Calculations on Rh2Si (Pnma, #62) with RPBE yield a unit cell dimension a of 5.5297 Å, a b of 3.9773 Å and a cell parameter along the c axis of 7.4527 Å. In experiments on it, a = 5.41, b = 3.93, c = 7.38 Å (X-ray diffraction, on the paper's own axes).
With HSE, we obtain for LaRhIn2 (Cmcm, #63) (r2SCAN structure, axes a < c < b) a Fermi velocity averaged over the Fermi surface of 6.68 ×10⁵ m/s.
With CCSD(T)//ωB97X-D3(BJ), we obtain for the CoBr⁻ + O dissociation channel of electron attachment to an isolated CoOBr molecule (remark: not checked against measurements; a ground state's spin is unsure) a 0 K thermochemical threshold energy of 2.92 eV.
Calculations on iPrOH adsorbed on Si(111), with one H on each top Si atom (coverage 0.87 per nm², intact) with r2SCAN+rVV10 yield a d_min(H_ads···H_surf), nonbonded of 2.27 Å.